Simulation summary

OsSBr9 (P1)
functional: r2SCAN+rVV10
largest atomic moment: 1.58 μB
magnetisation: 0.00 T
lead of parallel spins over the best other order: -27 meV per magnetic atom

Ti6CSb2N (Fm-3m)
functional: PBE
largest atomic moment: 0.35 μB
magnetisation: 0.28 T
size of the spin polarisation at Fermi level: 26 %
lead of parallel spins over the best other order: 13 meV per magnetic atom

GdMg2P2 (P-3m1)
functional: r2SCAN
largest atomic moment: 7.10 μB
magnetisation: 0.00 T
size of the spin polarisation at Fermi level: 0.0 %
lead of parallel spins over the best other order: -13 meV per magnetic atom

YCo2Ni3P3 (Cmcm)
functional: r2SCAN
largest atomic moment: 0.70 μB
magnetisation: 0.15 T
size of the spin polarisation at Fermi level: 9 %
lead of parallel spins over the best other order: 5 meV per magnetic atom

AgMnO2 (C2/m)
functional: r2SCAN
largest atomic moment: 3.24 μB
magnetisation: 0.00 T
lead of parallel spins over the best other order: -54 meV per magnetic atom

KWF6 (Immm)
functional: r2SCAN+U
remark: the magnetic order is undecided
largest atomic moment: 0.45 μB
magnetisation: 0.06 T
lead of parallel spins over the best other order: 0.0 meV per magnetic atom

EuBe3Al2O7 (P3m1)
functional: r2SCAN
remark: the magnetic order is undecided
largest atomic moment: 6.79 μB
magnetisation: 0.67 T
lead of parallel spins over the best other order: 0.0 meV per magnetic atom

Y2Th4Ni2Zn (Immm)
functional: r2SCAN+rVV10
remark: the magnetic order is undecided
largest atomic moment: 0.12 μB
magnetisation: 0.08 T
size of the spin polarisation at Fermi level: 9 %
lead of parallel spins over the best other order: 2 meV per magnetic atom

Pr3Tm3AuBi2 (P-62m)
functional: r2SCAN
remark: 4f moments left out
largest atomic moment: 0.39 μB
magnetisation: 0.21 T
size of the spin polarisation at Fermi level: 42 %
lead of parallel spins over the best other order: 25.3 meV per magnetic atom

ZnCo(SeO3)2 (P2_1/c)
functional: r2SCAN+U
largest atomic moment: 2.62 μB
magnetisation: 0.00 T
lead of parallel spins over the best other order: -9.9 meV per magnetic atom

WPN3 (P-62m)
functional: r2SCAN
remark: the magnetic order is undecided
largest atomic moment: 1.41 μB
magnetisation: 0.14 T
size of the spin polarisation at Fermi level: 62 %
lead of parallel spins over the best other order: -3 meV per magnetic atom

hexagonal Gd2O3 (P-3m1)
functional: r2SCAN
largest atomic moment: 6.84 μB
magnetisation: 0.00 T
lead of parallel spins over the best other order: -5 meV per magnetic atom

LiMnO2 (Pnma)
functional: r2SCAN+U+rVV10
largest atomic moment: 3.29 μB
magnetisation: 0.00 T
lead of parallel spins over the best other order: -54 meV per magnetic atom
experiment: LiMnO2 (Pmmn): ordered moment = 3.69 μB (for Mn, 11 K, neutron powder diffraction)

Mo2ClF5 (I-4m2)
functional: r2SCAN+U
largest atomic moment: 1.72 μB
magnetisation: 0.00 T
lead of parallel spins over the best other order: -25.8 meV per magnetic atom

MgNiPtO4 (Imma)
functional: r2SCAN+U
largest atomic moment: 1.68 μB
magnetisation: 0.00 T
lead of parallel spins over the best other order: -90.6 meV per magnetic atom

CuNiBr4 (Pc)
functional: r2SCAN+U+rVV10
largest atomic moment: 1.62 μB
magnetisation: 0.00 T
lead of parallel spins over the best other order: -3.5 meV per magnetic atom

Sr4FeO5 (Pmmm)
functional: r2SCAN+rVV10
largest atomic moment: 3.22 μB
magnetisation: 0.00 T
lead of parallel spins over the best other order: -109 meV per magnetic atom

MnFeO3(OH) (P21)
functional: r2SCAN+U
largest atomic moment: 3.90 μB
magnetisation: 0.00 T
lead of parallel spins over the best other order: -59.6 meV per magnetic atom

NiV(BO3)2 (R-3)
functional: r2SCAN+U
largest atomic moment: 1.72 μB
magnetisation: 0.00 T
lead of parallel spins over the best other order: -16.7 meV per magnetic atom

Ac2NiPdO6 (R-3)
functional: PBE+U
largest atomic moment: 1.67 μB
magnetisation: 0.00 T
lead of parallel spins over the best other order: -23 meV per magnetic atom

PaRhP (P6_3/mmc)
functional: r2SCAN+rVV10
largest atomic moment: 0.29 μB
magnetisation: 0.00 T
size of the spin polarisation at Fermi level: 0.0 %
lead of parallel spins over the best other order: -6.3 meV per magnetic atom

CrNbO4 (Cmmm)
functional: r2SCAN+U
largest atomic moment: 2.44 μB
magnetisation: 0.00 T
lead of parallel spins over the best other order: -8 meV per magnetic atom

Na2EuScO4 (R-3m)
functional: r2SCAN
remark: the magnetic order is undecided
largest atomic moment: 5.94 μB
magnetisation: 0.67 T
lead of parallel spins over the best other order: 0.0 meV per magnetic atom

Cs2CrO3 (Cmce)
functional: r2SCAN+U
largest atomic moment: 1.41 μB
magnetisation: 0.00 T
lead of parallel spins over the best other order: -45 meV per magnetic atom